Hf3ZrSe8 (P-4m2) by WC (remark: doubtful: the gap is so narrow that the bands may be crossed or inverted) -> calculated direct band gap 0.143 eV
CsRbCl2 (P4/mmm), (001)-plane biaxial strain: -1% by PBE (remark: without LO-TO splitting) -> ω_max(Γ) 145 cm⁻¹
La2ScAlO6 (C2/m) by r2SCAN -> me* 0.90 m₀
Ca2Mn2N (P4/mmm) by PET-OMat-S (machine-learned potential) -> Debye temperature from elastic constants 342.7 K
TaFe2 (Fd-3m) by PBEsol -> density ρ 12.93 g/cc, average nearest-neighbor distance ⟨dNN⟩ 2.505 Å, unit-cell parameter a 6.698 Å, mean Ta-site bond distance (CN = 16) 2.808 Å
ZrTi2N3 (P2/m), -1.2% axial strain in the [010] direction by PBEsol -> d_max from Ti to its first coordination shell 2.207 Å, average lateral strain 0.310 %
Co2PAs (Pmc21), (001)-plane biaxial strain: -2.4% by PBE -> calculated Eg 0.00 eV
V5NbC3N3 (P3m1) by PBE -> electronic DOS in a window of about ±0.4 eV centered on the Fermi energy 0.554 states/eV per atom
GdPt2 (Fd-3m) by PBEsol -> volume per atom 18.4 Å3/atom [experimental value: volume = 18.54 Å³/atom (diffraction)]
CsCdIBr2 (P4/mmm) by r2SCAN -> harmonic mean of the directional hole effective masses 0.721 m₀
RuNbO4 (Cmmm), +1.6% axial strain in the [100] direction by HSEsol -> magnetization M 0.18 μB/atom
VMoO5 (vanadyl molybdate) (P4/n), (001)-plane biaxial strain: -1.2% by rev-vdW-DF2 -> magnetization M 0.11 μB/atom
Sn2Ge3Si7 (P3m1) by PBEsol -> volume per atom 22.9 Å3/atom
γ′-TaCo3 by PBE (remark: without LO-TO splitting) -> ω_max(Γ) 255 cm⁻¹
In3O4 (Fd-3m) by PBE -> electronic DOS in a window of about ±0.4 eV centered on the Fermi energy 0.187 states/eV per atom, G_VRH 35.71 GPa, Young's modulus E in the Hill approximation 97.56 GPa, VRH Poisson's ratio 0.366, polycrystalline P-wave velocity 5.072 km s⁻¹, polycrystalline shear wave velocity 2.333 km s⁻¹
cubic strontium zirconate (Pm-3m) by PBEsol -> density ρ 5.333 g/cc, average nearest-neighbor distance ⟨dNN⟩ 2.238 Å, unit-cell parameter a 4.134 Å, minimum nearest-neighbour distance for Zr 2.067 Å [experimental value: density = 5.48 g/cm³ (cubic, theoretical (X-ray) density), a = 4.154 Å (cubic perovskite, high-temperature phase, stable above 1360 K)]
Sc2MnS4Cl2 (I4/mmm) by PET-OMat-S (machine-learned potential) -> volume per atom 28.5 Å3/atom
CoNi2Si6 (Immm), -0.5% biaxial strain in the (001) plane by PBEsol -> volume per atom 12.6 Å3/atom
MgAl3B8 (Pmmm) by optB88-vdW (remark: doubtful) -> electronic DOS in a window of about ±0.4 eV centered on the Fermi energy 0.103 states/eV per atom
TlInSSe (R3m) by r2SCAN -> volume per atom 25.6 Å3/atom
In2Os2O7 (Fd-3m) by SevenNet-0 (machine-learned potential) -> G_VRH 67.74 GPa, Young's modulus E in the Hill approximation 180.3 GPa, stiffness matrix element C11 273.1 GPa, stiffness matrix element C12 130.5 GPa, stiffness matrix element C44 65.46 GPa, VRH Poisson's ratio 0.331
Zn3P2 (zinc phosphide) (Pn-3m) by PBE (remark: doubtful) -> electronic DOS in a window of about ±0.2 eV centered on the Fermi energy 0.129 states/eV per atom
InGaN2 (P-4m2) by PBE -> volume per atom 13.8 Å3/atom
Al3BN4 (P-43m) by r²SCAN+D4 -> frequency of the lowest Γ-point optical mode (negative values denote imaginary frequencies) 352.0 cm⁻¹, direction-averaged optical dielectric constant 4.478
Ta2WMoC4 (Amm2), (010)-plane biaxial strain: +3% by r2SCAN -> electronic DOS in a window of about ±0.2 eV centered on the Fermi energy 0.595 states/eV per atom, average in-plane stress (tensile positive) 19.77 GPa
PbMgS2 (R3m), P = 6 GPa by rev-vdW-DF2 -> volume strain εV -11.38 %
NaYGe2O6 (P4/mmm), P = 16 GPa by revPBE -> me* 0.26 m₀
SiGe3 (P-4m2), (001)-plane biaxial strain: -3% by GFN1-xTB (tight binding) -> elastic strain energy 15.83 meV per atom, average in-plane stress (tensile positive) -3.604 GPa
GaAlSb2 (Cm) by PBEsol -> volume per atom 29.0 Å3/atom
In2AlN3 (Imm2) by PW91 -> me* 0.10 m₀
Hf4CoIr3Sb4 (P-43m) by LDA -> G_VRH 82.41 GPa, Young's modulus E in the Hill approximation 215.2 GPa, stiffness matrix element C11 290.1 GPa, stiffness matrix element C12 132.0 GPa, stiffness matrix element C44 84.70 GPa
Al3Ga4As7 (R3m) by GFN1-xTB (tight binding) -> G_VRH 28.73 GPa, Young's modulus E in the Hill approximation 74.34 GPa